Compound & Symmetry & Theory & Result & measured \\
\hline
Ni$_{2}$BaSbAs & P4/nmm, no. 129 & r²SCAN & volume-normalised absorption cross-section of a small spherical particle in water over 400–700 nm 21 μm²/μm³; volume-normalised absorption cross-section of a small spherical particle in water over 700–1350 nm 9.8 μm²/μm³ & - \\
MnScGaS4 & Pnma & r²SCAN & Mn 3d PDOS per atom integrated over occupied states 5.3; centroid of the occupied Mn 3d PDOS (E$_{VBM}$ = 0) -2.76 eV; Sc 3d PDOS per atom integrated over occupied states 1.5; Ga 4s PDOS per atom integrated over occupied states 0.9; centroid of the occupied Ga 4s PDOS (E$_{VBM}$ = 0) -8.58 eV; Ga 4p PDOS per atom integrated over occupied states 1.7 & - \\
NiCo$_{6}$P$_{4}$ & P$\bar{6}$m2, no. 187 & r²SCAN & zz component of the Ni electric-field-gradient tensor in its principal axis system 4.96 ×10²¹ V/m²; EFG asymmetry parameter η at the Ni site 0.01; Ni quadrupolar coupling constant C$_{Q}$ (absolute value) 19.4 MHz; highest nuclear quadrupole resonance frequency of nickel 9.71 MHz & - \\
cesium selenocyanate & Pnma, no. 62 & r²SCAN with spin–orbit coupling & r2SCAN E$_{g}$ w/ SOC 4.24 eV & - \\
C$_{13}$H$_{7}$Cl$_{3}$O$_{3}$ & P$\bar{1}$, no. 2 & r²SCAN+rVV10 & electron band mass 5.40 mₑ & - \\
Cr$_{5}$O$_{10}$P$_{2}$ & P$\bar{1}$, no. 2 & r²SCAN+U & calculated E$_{g}$ 2.18 eV & - \\
GdCo2CmO6 & Pmc21 & r²SCAN+U & distance between the nearest cobalt and oxygen atoms 1.92 Å; distance between the nearest gadolinium and oxygen atoms 2.29 Å; nearest-neighbour distance d(Cm–O) 2.31 Å & - \\
Dy$_{2}$PrK$_{3}$O$_{6}$ & C2/m, no. 12 & r²SCAN & E$_{f}$ -2.94 eV per atom & - \\
SmK$_{3}$As$_{2}$S$_{8}$ & C2/c, no. 15 & r²SCAN+rVV10 & V/N 27.0 Å3/atom & volume 27.49 Å³/atom (220 K, diffraction) \\
SrIrV2O8 & P-3m1 & HSE & calculated smallest direct gap 0.99 eV & - \\
Pd$_{4}$MnMg$_{2}$Sb & R$\bar{3}$m, no. 166 & r²SCAN & mean Bader atomic volume of magnesium 5.5 Å³; mean Bader atomic volume of manganese 12.5 Å³; mean Bader atomic volume of palladium 21.4 Å³; mean Bader atomic volume of antimony 20.8 Å³ & - \\
PuRb$_{5}$O$_{6}$ & C2/m, no. 12 & r²SCAN shifted to the HSE06 gap & refractive index at 589 nm in a direction 8° from the a axis 1.92; refractive index at 589 nm for light polarized along b 1.93; refractive index n for 589 nm light polarised almost normal to the a–b plane 1.95 & - \\